First-principles data

formula & symmetry & theory & remark & highest zone-center phonon frequency [cm⁻¹] & experimental value \\
\hline
Zr3Ni4Bi4 & I-42m & r2SCAN meta-GGA & without LO-TO splitting & 222 & - \\
BaNb2O3(AsO4)2 & R-3m & r2SCAN meta-GGA & has imaginary modes; without LO-TO splitting & 1034 & - \\
Na2UF8 & I4/mmm & r2SCAN meta-GGA & has imaginary modes; without LO-TO splitting & 576 & - \\
barium tin antimonide (Ba$_{2}$SnSb$_{2}$) & No. 36 & r2SCAN+rVV10 & without LO-TO splitting & 161 & - \\
iron scandium titanium oxide (FeSc$_{2}$TiO$_{6}$) & No. 1 & r2SCAN+U & without LO-TO splitting & 676 & - \\
strontium niobium oxide (Sr$_{2}$Nb$_{2}$O$_{7}$) & No. 36 & r2SCAN meta-GGA & without LO-TO splitting & 859 & highest zone-centre phonon = 864.9 cm⁻¹ (300 K, Raman scattering) \\
BeGaAlSe4 & I-4 & r2SCAN meta-GGA & without LO-TO splitting & 478 & - \\
cadmium gallium tin arsenide (CdGa$_{2}$SnAs$_{4}$) & No. 121 & r2SCAN+rVV10 & without LO-TO splitting & 248 & - \\
La2 O5 S2 Zr2 & No. 139 & r2SCAN meta-GGA & without LO-TO splitting & 835 & - \\
B2 H8 Mg1 & No. 102 & r2SCAN meta-GGA & has imaginary modes; without LO-TO splitting & 2551 & - \\
lanthanum silver sulfide (La$_{5}$AgS$_{8}$) & No. 82 & r2SCAN meta-GGA & without LO-TO splitting & 288 & - \\
Ac1 Cl1 O1 & No. 129 & r2SCAN meta-GGA & without LO-TO splitting & 446 & - \\
Hf3 N2 O3 & No. 8 & r2SCAN meta-GGA & without LO-TO splitting & 752 & - \\
AgAl2O2(PO4) & C2/c & r2SCAN meta-GGA & has imaginary modes; without LO-TO splitting & 1133 & - \\
Ca1 Fe2 O24 P6 Ti2 & No. 146 & r2SCAN+U & without LO-TO splitting & 1197 & - \\
Al2 C1 Te1 & No. 122 & r2SCAN meta-GGA & without LO-TO splitting & 714 & - \\
GdCuO3 & R-3c & r2SCAN meta-GGA & without LO-TO splitting & 612 & - \\
Heusler CuAuZn$_{2}$ & No. 225 & r2SCAN meta-GGA & has imaginary modes; without LO-TO splitting & 166 & - \\
barium lead chloride (Ba$_{3}$Pb$_{2}$Cl$_{10}$) & No. 166 & r2SCAN+rVV10 & without LO-TO splitting & 201 & - \\
nickel iron niobium oxide (Ni$_{2}$FeNbO$_{6}$) & No. 146 & r2SCAN+U & without LO-TO splitting & 760 & - \\
Sr4Ta2O9 & P63/m & r2SCAN meta-GGA & without LO-TO splitting & 814 & - \\
rubidium yttrium sulfide (RbYS$_{4}$) & No. 125 & r2SCAN meta-GGA & without LO-TO splitting & 486 & - \\
CuCoF7 & Imma & r2SCAN+U & without LO-TO splitting & 802 & - \\
P1 S1 Y1 & No. 62 & r2SCAN meta-GGA & without LO-TO splitting & 420 & - \\